DFT results

| crystal | space group | case | lab value | functional | result |
|---|---|---|---|---|---|
| TaV₃Co₄Ge₄ | Cc | - | - | HSE12 | calculated energy gap 0.00 eV |
| RbAuF₄ | P4/mmm | under an applied pressure of 5 GPa | RbAuF4 (I4/mcm) at ambient pressure: volume 18.86 Å³/atom (diffraction) | PBEsol | average volume per atom 17.6 Å^3/atom |
| HfTiCoIn | P4mm | - | - | r2SCAN | total magnetic moment per atom 0.35 μ_B/atom |
| Hf3Rh2PdAl3 | P-62m | -3% biaxial strain in the (0001) plane | - | r2SCAN | average volume per atom 16.6 Å^3/atom |
| Ca₂Ag₈BiSb | P4̄m2 | +6.75% shear deformation between [100] and [001] | - | r2SCAN | calculated energy gap 0.00 eV |
| Si₃C₄ | C2/m | +3% shear deformation between [100] and [010] | - | WC | calculated smallest direct gap 1.385 eV |
| CaPb₂S₃ | P3̄m1 | - | - | HISS | bulk modulus B 61 GPa |
| TiNb₃Ga₄ | Pmm2 | - | - | r2SCAN | Debye temperature derived from elastic moduli 398.4 K |